SmPdTl [P-62m]
functional: r²SCAN
V/N: 22.9 A^3/atom
lab value: volume = 22.42 Å³/atom (diffraction)

RuMo₃V₃ [P2₁/m]
functional: r²SCAN
V/N: 14.3 A^3/atom